DFT results

Ta2CN in #123 was studied in DFT (PBEsol), where its mass density equals 15.01 g/cc, its mean distance to the closest neighbouring atom equals 2.205 Å, its unit cell dimension a equals 3.118 Å, its unit-cell edge length c equals 4.415 Å and its ⟨dNN⟩ (Ta site, 6-fold coordination) equals 2.206 Å.
Heusler MnRu2Si in Fm-3m (-1.5% biaxial strain in the (001) plane) was studied in DFT (PBEsol), where its mass density equals 9.618 g/cc, its mean distance to the closest neighbouring atom equals 2.520 Å, its minimum first-shell distance around Si equals 2.520 Å, its distance from silicon to the furthest atom in its first coordination sphere equals 2.520 Å and its εzz (z normal to the (001) plane) equals 1.542 %.
cubic SrZrO3 in Pm-3m was studied in DFT (PBEsol), where its mass density equals 5.346 g/cc, its mean distance to the closest neighbouring atom equals 2.236 Å, its unit cell dimension a equals 4.130 Å and its ⟨dNN⟩ (Zr site, 6-fold coordination) equals 2.065 Å. Experimentally, it has a density of 5.48 g/cm³ (cubic perovskite, pycnometry) and a = 4.154 Å (cubic perovskite).
Within DFT (PBEsol), cadmium telluride is found to have a mass density of 5.822 g/cc, a mean distance to the closest neighbouring atom of 2.812 Å, a unit cell dimension a of 6.494 Å and a ⟨dNN⟩ (Cd site, 4-fold coordination) of 2.812 Å. Experimentally, it has a density of 5.85 g/cm³ (cubic) and a = 6.481 Å (cubic).
Within DFT (PBE), Li6NiCl8 in #225 is found to have a mass density of 2.358 g/cc, a mean distance to the closest neighbouring atom of 2.499 Å, a unit cell dimension a of 10.26 Å and a ⟨dNN⟩ (Ni site, 6-fold coordination) of 2.422 Å. In the lab, it shows a = 10.235 Å (powder, X-ray diffraction).
Within DFT (PBEsol), fluorite-type AuIn2 (remark: doubtful) is found to have a mass density of 10.21 g/cc. Experimentally, it has a density of 10.3 g/cm³.
potassium hexaiodorhenate in #225 was studied in DFT (PBE) (remark: not the ground state), where its mass density equals 4.470 g/cc, its mean distance to the closest neighbouring atom equals 3.038 Å, its unit cell dimension a equals 11.51 Å and its average distance from the I site to the atoms in its nearest-neighbour shell equals 2.742 Å.
rock-salt TiC in Fm-3m (+2% uniaxial strain along [001]) was studied in DFT (PBEsol), where its mass density equals 4.946 g/cc, its mean distance to the closest neighbouring atom equals 2.141 Å, its minimum first-shell distance around Ti equals 2.141 Å, its distance from titanium to the furthest atom in its first coordination sphere equals 2.192 Å and its mean strain normal to the load axis equals -0.354 %. Measurements on unstrained TiC (cubic fcc, Fm-3m) find a density of 4.91 g/cm³.
perovskite lanthanum scandate was studied in DFT (LDA), where its mass density equals 6.025 g/cc, its mean distance to the closest neighbouring atom equals 2.129 Å, its unit cell dimension a equals 5.722 Å, its lattice parameter b equals 7.973 Å, its unit-cell edge length c equals 5.603 Å and its ⟨dNN⟩ (Sc site, 6-fold coordination) equals 2.079 Å. As measured, it has a density of 5.786 g/cm³ (perovskite, from unit-cell volume) and a = 5.791, b = 8.095, c = 5.68 Å (diffraction, on the paper's own axes).
Within DFT (LDA), AlIn3N4 in #8 is found to have a mass density of 6.433 g/cc, a mean distance to the closest neighbouring atom of 2.006 Å, a unit cell dimension a of 12.49 Å, a lattice parameter b of 3.391 Å, a unit-cell edge length c of 5.892 Å and a conventional unit cell angle β of 117.8 degrees.
Within DFT (LDA), Ca2FeI6 in #225 is found to have a mass density of 5.402 g/cc, a mean distance to the closest neighbouring atom of 2.770 Å, a unit cell dimension a of 10.33 Å and a ⟨dNN⟩ (Ca site, 12-fold coordination) of 3.654 Å.
fcc La in Fm-3m was studied in DFT (r2SCAN), where its mass density equals 6.242 g/cc, its mean distance to the closest neighbouring atom equals 3.739 Å, its unit cell dimension a equals 5.287 Å and its ⟨dNN⟩ (La site, 12-fold coordination) equals 3.739 Å. Experiment gives La (Fm-3m) a density of 6.19 g/cm³ (ccp, 298 K) and a = 5.307 Å (cF4).
Mg2SiO4 in Fd-3m was studied in DFT (PBEsol), where its mass density equals 3.519 g/cc, its mean distance to the closest neighbouring atom equals 1.791 Å, its unit cell dimension a equals 8.099 Å and its ⟨dNN⟩ (Mg site, 6-fold coordination) equals 2.068 Å. When it is measured, the density is 3.549 g/cm³ (γ, 298 K) and a = 8.075 Å (ringwoodite (spinel), synthetic).
Hf3ZrSe8 in #12 was studied in DFT (LDA), where its mass density equals 7.349 g/cc, its mean distance to the closest neighbouring atom equals 2.600 Å, its unit cell dimension a equals 13.14 Å, its lattice parameter b equals 7.413 Å, its unit-cell edge length c equals 5.838 Å and its conventional unit cell angle β equals 90.01 degrees.
Mn2Fe5Pt in Amm2 was studied in DFT (PBEsol), where its mass density equals 10.42 g/cc, its mean distance to the closest neighbouring atom equals 2.437 Å, its unit cell dimension a equals 4.013 Å, its lattice parameter b equals 5.740 Å, its unit-cell edge length c equals 8.081 Å and its ⟨dNN⟩ (Pt site, 14-fold coordination) equals 2.651 Å.
Within DFT (PBE), tantalum disilicide in #139 is found to have a mass density of 8.889 g/cc, a mean distance to the closest neighbouring atom of 2.689 Å, a unit cell dimension a of 3.286 Å, a unit-cell edge length c of 8.206 Å and a ⟨dNN⟩ (Ta site, 10-fold coordination) of 2.707 Å. Measurements on TaSi2 (C40, P6222) find a density of 9140 kg/m³.
Within DFT (PBEsol), B20 MnSi in P213 is found to have a mass density of 6.171 g/cc, a mean distance to the closest neighbouring atom of 2.259 Å, a unit cell dimension a of 4.471 Å and a ⟨dNN⟩ (Si site, 13-fold coordination) of 2.567 Å. When it is measured, the density is 5.9 g/cm³ (given as specific gravity) and a = 4.55 Å (FeSi type (B20)).
Within DFT (PBE), Na3VSb2Cl2 in Fmm2 is found to have a mass density of 3.325 g/cc, a mean distance to the closest neighbouring atom of 2.603 Å, a unit cell dimension a of 6.893 Å, a lattice parameter b of 11.09 Å, a unit-cell edge length c of 11.35 Å and an average distance from the Sb site to the atoms in its nearest-neighbour shell of 2.648 Å.
Sn3Si4Ge7 in R3m (R3m order with 43% unlike pairs) was studied in DFT (PBEsol), where its mass density equals 4.783 g/cc, its mean distance to the closest neighbouring atom equals 2.446 Å, its unit cell dimension a equals 4.087 Å and its unit-cell edge length c equals 70.32 Å.
Within PBE+D3(BJ), ReSSe in #160 is found to have a mass density of 9.204 g/cc, a mean distance to the closest neighbouring atom of 2.437 Å, a unit cell dimension a of 3.133 Å, a unit-cell edge length c of 18.92 Å and a ⟨dNN⟩ (Re site, 6-fold coordination) of 2.474 Å.
Within DFT (PBE), NbAl in P4/mmm is found to have a mass density of 5.908 g/cc, a mean distance to the closest neighbouring atom of 2.835 Å, a unit cell dimension a of 2.835 Å, a unit-cell edge length c of 4.192 Å and a ⟨dNN⟩ (Nb site, 12-fold coordination) of 2.879 Å.
CdZn3O4 in Cm was studied in DFT (r2SCAN), where its mass density equals 5.978 g/cc, its mean distance to the closest neighbouring atom equals 1.998 Å, its unit cell dimension a equals 12.19 Å, its lattice parameter b equals 3.318 Å, its unit-cell edge length c equals 5.780 Å and its conventional unit cell angle β equals 117.8 degrees.
Within DFT (PBE), VPt2NiSi2 in #26 is found to have a mass density of 10.85 g/cc, a mean distance to the closest neighbouring atom of 2.387 Å, a unit cell dimension a of 3.750 Å, a lattice parameter b of 7.442 Å, a unit-cell edge length c of 6.096 Å and a ⟨dNN⟩ (Pt site, 4-fold coordination) of 2.424 Å.
Pt3Cd3Al2 in #25 was studied in DFT (PBEsol), where its mass density equals 12.37 g/cc, its mean distance to the closest neighbouring atom equals 2.764 Å, its unit cell dimension a equals 4.432 Å, its lattice parameter b equals 5.726 Å, its unit-cell edge length c equals 5.164 Å and its average distance from the Al site to the atoms in its nearest-neighbour shell equals 2.782 Å.
RuCoNi2 in R3m was studied in DFT (PBEsol), where its mass density equals 10.24 g/cc, its mean distance to the closest neighbouring atom equals 2.381 Å, its unit cell dimension a equals 3.994 Å, its unit-cell edge length c equals 19.54 Å and its average distance from the Ru site to the atoms in its nearest-neighbour shell equals 2.570 Å.
Within rev-vdW-DF2, As4PI in #99 is found to have a mass density of 5.226 g/cc, a mean distance to the closest neighbouring atom of 2.533 Å, a unit cell dimension a of 3.546 Å and an average distance from the As site to the atoms in its nearest-neighbour shell of 3.080 Å.
Within DFT (r2SCAN), In3AlP2As2 in Amm2 (Amm2 order with 42% unlike pairs) is found to have a mass density of 4.729 g/cc, a mean distance to the closest neighbouring atom of 2.502 Å, a unit cell dimension a of 4.174 Å, a lattice parameter b of 8.321 Å and a unit-cell edge length c of 11.79 Å.
LuTaP2Cl2 in #166 was studied in DFT (PBE), where its mass density equals 6.284 g/cc, its mean distance to the closest neighbouring atom equals 2.578 Å, its unit cell dimension a equals 4.602 Å, its unit-cell edge length c equals 21.13 Å and its ⟨dNN⟩ (Lu site, 8-fold coordination) equals 2.964 Å.
Ag4SrCS in #187 was studied in DFT (PBEsol), where its mass density equals 6.585 g/cc, its mean distance to the closest neighbouring atom equals 2.333 Å, its unit cell dimension a equals 4.721 Å, its unit-cell edge length c equals 7.359 Å and its average distance from the Ag site to the atoms in its nearest-neighbour shell equals 2.887 Å.
praseodymium nitride in #225 (ε_biax = -0.5% in the (001) plane) was studied in DFT (PBEsol), where its mass density equals 8.413 g/cc, its mean distance to the closest neighbouring atom equals 2.475 Å, its minimum first-shell distance around Pr equals 2.475 Å, its distance from praseodymium to the furthest atom in its first coordination sphere equals 2.495 Å and its εzz (z normal to the (001) plane) equals 0.316 %. As measured, unstrained PrN (cubic, Fm-3m) has a density of 7.49 g/cm³ (theoretical (fully dense) density).
BiSbS3 in #12 was studied in PBE+D3(BJ), where its mass density equals 5.908 g/cc, its mean distance to the closest neighbouring atom equals 2.567 Å, its unit cell dimension a equals 14.22 Å, its lattice parameter b equals 3.841 Å, its unit-cell edge length c equals 8.807 Å and its conventional unit cell angle β equals 93.63 degrees.
InAg7O4 in #166 was studied in DFT (r2SCAN), where its mass density equals 7.091 g/cc, its mean distance to the closest neighbouring atom equals 2.100 Å, its unit cell dimension a equals 6.283 Å, its unit-cell edge length c equals 19.19 Å and its ⟨dNN⟩ (In site, 2-fold coordination) equals 2.215 Å.